Cd$_{3}$ZnSeTe$_{3}$ [P3m1, no. 156] / r²SCAN / direction-averaged hole mass m$_{h}$ (harmonic mean): 0.267 m0 / Voigt–Reuss–Hill shear modulus: 16.13 GPa / modulus of elasticity (Hill average): 43.21 GPa / elastic modulus C$_{11}$: 66.54 GPa / elastic modulus C$_{12}$: 35.36 GPa
Sc$_{2}$Ge$_{2}$O$_{5}$ [P$\bar{3}$m1, no. 164] / HSE06 / computed E$_{g}$ (direct): 1.596 eV / median energy of optical transitions: 5.858 eV
CoWS2Se2 [P-3m1] / PET-OMat-S (machine-learned potential) (remark: doubtful: it includes the strain energy of another functional's geometry) / heat of formation: -0.30 eV atom⁻¹
Co$_{3}$CuSe$_{4}$S$_{4}$ [C2/m, no. 12] / rVV10 / computed band gap: 0.00 eV
MgTiZnGa [Pmmm, no. 47] / PBEsol / heat of formation: -0.28 eV atom⁻¹
ordered Ge$_{0.5}$Si$_{0.5}$O$_{2}$ [Cmmm, no. 65] / PBEsol / static ε$_{r}$: 12.5
PbAsSe [Pnna] / r2SCAN+rVV10 / calculated density: 6.890 g/cm3 / avg. NN distance r$_{NN}$: 2.655 Å / lattice constant a: 7.167 Å / b lattice parameter: 9.650 Å / cell parameter along the c axis: 10.07 Å / average nearest-neighbor distance at the 4-coordinate Pb site: 2.973 Å
Ga$_{4}$NP$_{3}$ [P3m1, no. 156] / GFN1-xTB (tight binding) / V/N: 20.3 Å^3/atom
YCuF$_{6}$ [R$\bar{3}$m, no. 166] / PBEsol+SOC (remark: doubtful: the gap is so narrow that the bands may be inverted) / direction-averaged hole mass m$_{h}$ (harmonic mean): 1.434 m0
Rb$_{2}$GeCl$_{4}$ [C2/m, no. 12] / RS-DDH / computed E$_{g}$ (direct): 5.075 eV
AuAg4CuSn4 [Pm] / LDA / average DOS within approximately ±0.2 eV of the Fermi level: 0.323 states/eV per atom
PtNi$_{5}$ [P$\bar{6}$2m, no. 189] / SevenNet-0 (machine-learned potential) / elastic modulus C$_{44}$: 59.75 GPa / VRH Poisson's ratio: 0.366 / polycrystalline longitudinal elastic wave velocity v$_{l}$: 5.162 km/s / S-wave velocity of the polycrystalline material: 2.374 km/s / elastic-constant Debye temperature T$_{D}$: 350.9 K
CaCoPdGe$_{2}$ [I$\bar{4}$m2, no. 119] / r²SCAN / elastic modulus C$_{13}$: 71.68 GPa / elastic modulus C$_{33}$: 157.0 GPa / elastic modulus C$_{44}$: 48.85 GPa / maximum local spin moment: 1.274 μB / VRH Poisson's ratio: 0.284 / polycrystalline longitudinal elastic wave velocity v$_{l}$: 4.878 km/s
PbSnSb$_{2}$O$_{8}$ [C2/m, no. 12] / r²SCAN / calculated density: 6.873 g/cm3 / avg. NN distance r$_{NN}$: 1.981 Å / lattice constant a: 7.607 Å / b lattice parameter: 6.427 Å / cell parameter along the c axis: 7.045 Å / lattice angle β of the conventional cell: 101.9 °
VRh [P4/mmm, no. 123] / LDA / V/N: 12.9 Å^3/atom [experimental value: volume = 13.58 Å³/atom (diffraction)]
SnZrTi$_{2}$O$_{8}$ [P422, no. 89] / CHGNet 0.3.0 (machine-learned potential) / elastic modulus C$_{11}$: 214.5 GPa / elastic modulus C$_{12}$: 196.9 GPa / elastic modulus C$_{13}$: 116.7 GPa / elastic modulus C$_{33}$: 367.7 GPa / elastic modulus C$_{44}$: -23.15 GPa
LuGa$_{3}$ [Pm$\bar{3}$m, no. 221] / r²SCAN / average DOS within approximately ±0.4 eV of the Fermi level: 0.360 states/eV per atom / maximum zone-centre phonon frequency ω$_{max}$ of the modelled cell: 195.6 cm-1
Y$_{2}$NiPdGe [Imm2, no. 44] / v2-sregTM / average DOS within approximately ±0.2 eV of the Fermi level: 0.717 states/eV per atom
W$_{5}$Co$_{2}$Ni$_{5}$ [C2/m, no. 12] / r²SCAN / heat of formation: 0.16 eV atom⁻¹
In$_{4}$Se$_{3}$ [Pnnm, no. 58] / HSE06 / heat of formation: -0.51 eV atom⁻¹
MgSiS$_{3}$ [C2/c, no. 15] / PBEsol / electron effective mass m*: 0.43 m0
Ru$_{2}$NiAgAl$_{6}$ [Amm2, no. 38] / r2SCAN+rVV10 / average DOS within approximately ±0.2 eV of the Fermi level: 0.130 states/eV per atom
Au$_{5}$Sn [R32, no. 155], -3% (11$\bar{2}$0) biaxial strain / r²SCAN / V/N: 18.3 Å^3/atom [experimental value: unstrained Au5Sn (R32): volume = 17.88 Å³/atom (diffraction)]
MoFeSr2O6 [No. 123] / PET-OMat-S (machine-learned potential) / V/N: 12.8 Å^3/atom [experimental value: MoFeSr2O6 (I4/mmm): volume = 12.28 Å³/atom (diffraction)]